{"formula": "Y6Zr3O13Cl2F2", "sg": "R-3m", "xc": "HSE06", "calculated band-gap energy [eV]": 3.7}
{"formula": "Mo5TcGe6Si6", "sg": "P2/c", "xc": "r²SCAN", "E_f [eV per atom]": -0.3}
{"formula": "(011) MoZn4In7Sn4P15Cl surface", "sg": "P1", "xc": "r²SCAN", "E_surf [J m-2]": 0.7}
{"formula": "LaTeF", "sg": "P63/mmc", "xc": "r2SCAN+rVV10", "calculated density [g/cm3]": 6.59, "formation energy with respect to competing phases [meV/atom]": 8, "cohesive energy Ec [eV per atom]": 5.63}
{"formula": "Heusler Ru2TiAl", "sg": "Fm-3m", "case": "(210) surface", "xc": "r²SCAN", "E_surf [J m-2]": 2.7}
{"formula": "RbV18S4 (rubidium vanadium sulfide)", "sg": "P4/mmm", "xc": "r²SCAN", "average volume per atom [Å3/atom]": 15}
{"formula": "CsTa3Te3", "sg": "P63/m", "xc": "r2SCAN+rVV10", "E_f [eV per atom]": -0.5}
{"formula": "HfZrOs4Si2 (hafnium zirconium osmium silicide)", "sg": "P4/mmm", "xc": "r²SCAN", "calculated density [g/cm3]": 15.10, "formation energy with respect to competing phases [meV/atom]": 198, "cohesive energy Ec [eV per atom]": 7.22}
{"formula": "Cs2TlYI6", "sg": "P21/c", "xc": "the study of doping limits (r2SCAN+rVV10, against HSE06's band edges)", "n-type doping limit (E_CBM − EF) [eV]": 1.31}
{"formula": "Ni2SbTe", "sg": "P-6m2", "xc": "PBEsol", "G [GPa]": 50, "Young's modulus [GPa]": 131}
{"formula": "BeInAlSiP4", "sg": "I-4", "xc": "r²SCAN", "calculated density [g/cm3]": 3.21, "formation energy with respect to competing phases [meV/atom]": 36, "cohesive energy Ec [eV per atom]": 3.97}
{"formula": "Bi3Zn2Ta3O14", "sg": "R-3m", "xc": "HSE06", "calculated minimum direct band gap [eV]": 3.63, "calculated density [g/cm3]": 8.97, "formation energy with respect to competing phases [meV/atom]": 72}
{"formula": "Gd2IrO6 (gadolinium iridium oxide)", "sg": "P212121", "xc": "r²SCAN", "calculated density [g/cm3]": 8.30, "formation energy with respect to competing phases [meV/atom]": -26, "cohesive energy Ec [eV per atom]": 6.03}
{"formula": "CuZn10InS12 (copper zinc indium sulfide)", "sg": "P31m", "xc": "r2SCANh", "magnetization M [μ_B/atom]": 0.0}
{"formula": "(10-11) Be5Se3F10 surface", "sg": "R-3", "xc": "r²SCAN", "remark": "perhaps lowered by a distortion", "E_surf [J m-2]": 0.4}
{"formula": "Ag4O2N2S", "sg": "Pna21", "experiment": "volume = 14.97 Å³/atom (diffraction)", "xc": "r2SCANh", "average volume per atom [Å3/atom]": 15}
{"formula": "SiB3O6", "sg": "Pa-3", "xc": "r²SCAN", "E_f [eV per atom]": -2.5}
{"formula": "alpha-Bi2O3", "experiment": "density = 9.2 g/cm³ (α, directly measured density)", "xc": "PBEsol", "calculated density [g/cm3]": 9.51}
{"formula": "(010) LiHTeO4 surface", "sg": "Pc", "xc": "r2SCAN+D4", "E_surf [J m-2]": 0.6}
{"formula": "DyNi4As2 (dysprosium nickel arsenide)", "sg": "P42/mnm", "case": "H interstitial", "xc": "r²SCAN", "remark": "4f moments left out", "binding energy Eb of one inserted H atom [eV]": 0.01, "relaxation volume of one H interstitial [Å3]": 3.8, "change in total magnetization of the cell upon insertion of one H atom [μ_B]": 0.00}
{"formula": "SnSe2 (tin selenide)", "sg": "Pna21", "xc": "r²SCAN", "magnetization M [μ_B/atom]": 0.0}
{"formula": "Mn2O3(SeO4)", "sg": "P-3", "xc": "r2SCAN+U+rVV10", "calculated density [g/cm3]": 4.12, "formation energy with respect to competing phases [meV/atom]": 205}
{"formula": "DyCoSn intermetallic", "sg": "Pnma", "xc": "r²SCAN", "E_f [eV per atom]": -0.5}
{"formula": "Re2B3 (rhenium boride)", "sg": "R-3m", "xc": "r²SCAN", "E_f [eV per atom]": -0.3}